First-principles data

compound & space group & system & expt. & functional & remark & result \\
\hline
SnSi7C8 & R3m & +2% biaxial strain in the (0001) plane, other dimensions held & - & r2SCAN & - & m_h* (harmonic average over directions) 0.613 m_e; elastic strain energy 14.73 meV atom⁻¹; average of the two in-plane principal stresses (tension taken as positive) 10.38 GPa \\
SnGeSi & P-3m1 & - & - & HSE06 & - & theoretical bandgap energy 0.00 eV \\
FeRh2Al3 & P4/mmm & applied [100]–[001] shear of +1.8% & - & r2SCAN & - & density of states within about 0.2 eV of the Fermi energy 0.359 states/eV per atom; elastic strain energy 1.711 meV atom⁻¹; σ_shear 2.418 GPa \\
C2As2F12N2Te4 & P21/c & - & - & SCAN+rVV10 & - & theoretical lowest direct bandgap 1.662 eV \\
Y2Ni3 & Cmce & on the lattice of Sc2Ni3 & - & PBEsol & - & K_0 187 GPa \\
Fe3Sn & P6_3/mmc & parallel spin configuration & Fe3Sn (D0_19, P63/mmc): a = 5.44, c = 4.36 Å (oxygen-stabilised phase) & PBEsol & - & a 5.352 angstrom; unit-cell edge length c 4.254 angstrom; mass density 9.008 g/cc; average nearest-neighbor distance 2.498 angstrom \\
In6TaVO8 & Pmm2 & +0.8% (001) biaxial strain & - & HSE06 & - & maximum first-shell Ta–neighbour separation r_max 1.873 angstrom; strain perpendicular to the (001) plane -1.119 % \\
Ga4NP2Sb & Pm & - & - & r2SCAN & - & density of states within about 0.2 eV of the Fermi energy 0.132 states/eV per atom \\
Ge2SeTe & - & atomically thin sheet, uniaxial Δa/a_0 = +3% at fixed transverse dimensions, with a the shortest lattice vector & - & LDA & - & effective mass of electrons 0.10 m_e \\
Ga4Al3InAs6Bi2 & Cm & - & - & HSE06 & - & formation enthalpy -0.34 eV/atom \\
MgHgS2 & P3m1 & at 2 GPa & - & SevenNet-l3i5 (machine-learned potential) & - & V/N 24.2 Å³/atom \\
Al3Te2Se2 & C2/m & +1.5% biaxial strain in the (100) plane & - & HSE06 & - & theoretical bandgap energy 0.00 eV \\
ilmenite NiTiO3 & R-3 & +1% uniaxial strain along [0001] & unstrained NiTiO3 (R-3): saturation moment per atom 0.446 μB (in a saturating field, 1.5 K, pulsed-field magnetisation) & PBEsol & - & magnetic moment 0.40 μB per atom \\
NiRu7 & P-6m2 & -1% (10-10) biaxial strain & - & r2SCAN & - & reflectivity at 589 nm 69.86 %; n at 589 nm 4.902; imaginary part of the refractive index at 589 nm 5.497; n at 193 nm 0.785; imaginary part of the refractive index at 193 nm 2.691 \\
MgCoCuZn & Pmmm & - & - & r2SCAN & doubtful: a missing or small moment may come from starting with too little spin, or none & mass density 6.895 g/cc; average nearest-neighbor distance 2.566 angstrom; a 3.390 angstrom; b-axis lattice constant 3.854 angstrom; unit-cell edge length c 3.911 angstrom; average Co-site bond length (12 nearest neighbors) 2.633 angstrom \\
Pb2SnSiSb4 & I-4 & external pressure of 1.5 GPa & - & HSE06 & - & V/N 27.0 Å³/atom \\